Simulation summary

* Ag2NiNpO6 [R-3]: r2SCAN+U Ag 4d PDOS at EF (states/eV/Ag atom) 0.61, Ni 3d PDOS at EF (states/eV/Ni atom) 0.19, Np 6d PDOS at EF (states/eV/Np atom) 0.015, Np 5f PDOS at EF (states/eV/Np atom) 0.23, O 2p PDOS at EF (states/eV/O atom) 0.45
* half-Heusler TiNiSn [F-43m]: r2SCAN meta-GGA K0 137 GPa; vs measured: bulk modulus = 124.9 GPa
* zirconium germanide Zr2Ge [Pnma]: r2SCAN meta-GGA mean Bader effective charge QB of Zr 0.97 e, mean Bader effective charge QB of Ge -1.95 e
* La2MgVO6 [P21/c]: r2SCAN+U electron effective mass perpendicular to the ab plane 2.6 m_e, electron effective mass along the b axis 4.8 m_e, effective electron mass in the a direction 4.9 m_e